Formula; Symmetry; System; Functional; Remark; Result; measured
GeI2LaY; -; sheet, -1.5% biaxial strain in its plane; PW91+SOC; -; computed electronic band gap 0.15 eV; -
ordered Ga0.5Al0.5As; P-4m2; -4.5% biaxial strain in the (001) plane, other dimensions held; PBEsol; -; "strain energy per atom 52.34 meV atom⁻¹; mean in-plane stress σ∥ (positive = tensile) -8.911 GPa"; -
ordered Hf0.25Zr0.75O2; C2/m; at 16 GPa; r²SCAN; -; electron effective mass m* 0.82 m_e; -
ordered Na0.5K0.5Cl; R-3m; on the lattice of NaAgCl2; PBE+D3(BJ)+SOC; -; computed electronic band gap 5.59 eV; -
O8Ta3V; P2/m; +2% biaxial strain in the (001) plane, other dimensions held; PBE; -; "mean nearest-neighbor separation 2.004 Å; shortest Ta–neighbor distance in the first coordination shell 1.908 Å; maximum distance from Ta to its first-shell neighbors 2.192 Å"; -
MgZnSSe; Pmm2; +1% uniaxial strain along [001]; r2SCANh; -; computed Eg (direct) 3.123 eV; -
AuNa5O2S; P4/mmm; -2.4% biaxial strain in the (001) plane, other dimensions held; PBE; -; "hole effective mass (harmonic mean over directions) 1.460 m_e; strain energy per atom 6.522 meV atom⁻¹; mean in-plane stress σ∥ (positive = tensile) -2.148 GPa"; -
PbFCl-type lanthanum oxide chloride; -; -; PBEsol; -; volume 18.9 Å³ per atom; volume = 19.46 Å³/atom (diffraction)
scheelite-type zirconium orthogermanate; -; -; GLLB-SC; -; electron effective mass m* 0.86 m_e; -
S5TaV; I4mm; -; PBEsol; -; volume 31.1 Å³ per atom; -
ReS2Te2W; P-6m2; -; PBE; -; computed electronic band gap 0.00 eV; -
Pd6Ge2Si; P-6; -; PET-MAD-S 1.6 (machine-learned potential); without LO-TO splitting; highest Γ-point phonon frequency 311 1/cm; -
Li2W2O7; P-1; -; PBEsol; -; electron effective mass m* 3.34 m_e; -
sodium zinc orthosilicate (Na2ZnSiO4); C222_1; -; PBE+D3; -; volume 12.7 Å³ per atom; Na2ZnSiO4 (Pc): volume = 12.51 Å³/atom (diffraction)
wurtzite HgSe; P63mc; -; PBE; -; volume 30.9 Å³ per atom; HgSe (F-43m): volume = 27.98 Å³/atom (diffraction)
gadolinium(III) oxide (Gd2O3); P-3m1; on the lattice of La2O3; MACE-MPA-0 (machine-learned potential); without LO-TO splitting; highest Γ-point phonon frequency 406 1/cm; unstrained Gd2O3 (Ia-3): highest zone-centre phonon = 569 cm⁻¹ (powder, Raman)
AsNb2O8Sb; P1; -; PET-OMat-S (machine-learned potential); -; bulk modulus B0 61 GPa; -
KO8Rb2Ta; I-42m; -; LDA; doubtful: it includes the strain energy of another functional's geometry; formation energy from the elements -1.71 eV atom⁻¹; -
In2S2Se; Cc; -; RPBE; doubtful: it includes the strain energy of another functional's geometry; formation energy from the elements -0.46 eV atom⁻¹; -
PtS4Sn; P2/m; -; PBE+D3(BJ); -; average distance from the S site to its first coordination shell 2.475 Å; -
NbSSe; -; sheet, +0.5% biaxial strain in its plane; PET-OMat-S (machine-learned potential); -; "strain energy per atom 0.644 meV atom⁻¹; average in-plane stress (tensile positive) 0.595 N/m"; -
CoO2Zn; Cm; -; rigid-ion Morse (force field); -; "modulus of rigidity (Hill average) 35.28 GPa; E_Hill 97.32 GPa; ν_VRH 0.379; longitudinal sound velocity vl (polycrystalline) 5.748 km s⁻¹; transverse elastic wave velocity in the polycrystal 2.536 km s⁻¹; Debye temperature from elastic constants 374.0 K"; -
Ni4TiW; C2/m; -; r²SCAN; -; DOS within ~0.2 eV of EF 0.582 states/eV per atom; -
magnesia (MgO); -; sheet; PBE; -; formation energy from the elements -2.29 eV atom⁻¹; -
C2HfN2Nb2Ti; P3m1; -1% uniaxial strain along [11-20]; AM05; -; volume 10.7 Å³ per atom; -
ordered Sn0.125Si0.875; Cm; -; HSE06; doubtful: the step to a band edge, which was taken from another method's bands, may not hold here; computed Eg (direct) 1.070 eV; -
Ba3S2Se; P-6m2; -; PBEsol; -; formation energy from the elements -2.07 eV atom⁻¹; -
frankdicksonite (barium difluoride); -; -; PBEsol+SOC; -; computed Eg (direct) 6.761 eV; smallest direct gap = 11.0 eV (fluorite, single crystal, Γ15-Γ1 interband transition, above exciton peak, reflection spectra)
Ir3O8Ti; C2/m; -; SevenNet-l3i5 (machine-learned potential); -; bulk modulus B0 232 GPa; -
MnO8Sr3V; R3m; +2% biaxial strain in the (0001) plane; PBEsol; -; "lattice constant a 5.646 Å; c lattice constant 19.86 Å; crystal density 4.514 g/cm^3; mean nearest-neighbor separation 1.873 Å; shortest V–neighbor distance in the first coordination shell 1.688 Å; maximum distance from V to its first-shell neighbors 1.721 Å"; -
MoNiSi; F-43m; -; PBE; -; bulk modulus B0 178 GPa; -
L12 Pd3Ti; Pm-3m; -; PBEsol; doubtful; "DOS within ~0.2 eV of EF 0.324 states/eV per atom; mean Fermi speed 2.519 10⁵ m/s"; -